Calculations on MgZn3O4 in P3m1 with DFT-HSE06 yield a calculated band gap of 2.92 eV. Measurements on MgZn3O4 (alloy, P63mc) find a band gap of 3.83 eV (film, optical absorption).